[r²SCAN] Ba3RhSe5 (P63/mcm, hexagonal): E_form = -1.64 eV/atom
[r2SCAN+rVV10] ZnSn3Sb2 (I-4m2, tetragonal): E_form = -0.04 eV/atom
[r2SCAN+rVV10] Y3S5 (P63/mmc, hexagonal): E_form = -1.98 eV/atom
[r2SCAN+rVV10] nickel diselenide (NiSe2) (P63/mmc, hexagonal): E_form = -0.29 eV/atom; vs experiment: NiSe2 (Pa-3): formation enthalpy = -109 kJ/mol (give or take 0.044, at 298 K)
[r2SCAN+rVV10] scandium monosulfide (ScS) (P63/mmc, hexagonal): E_form = -2.10 eV/atom; vs experiment: ScS (NaCl type, Fm-3m): formation enthalpy = -413 kJ/mol (298 K)
[r2SCAN+rVV10] Ge3As2Se3 (P-1, triclinic): E_form = -0.20 eV/atom
[r²SCAN] Al3C (P-3m1, trigonal): E_form = 0.05 eV/atom
[r²SCAN] CuIn2GeO6 (P21/c, monoclinic): E_form = -1.61 eV/atom